compound, symmetry, method, remark, result, lab value
KLiH2S2, P-4m2, PET-OMAD-S (machine-learned potential), without LO-TO splitting, top zone-centre optical mode 2536 cm⁻¹, -
Mo, #229, PW91, -, mean atomic volume 15.9 Å³/atom, volume 15.57 Å³/atom (diffraction)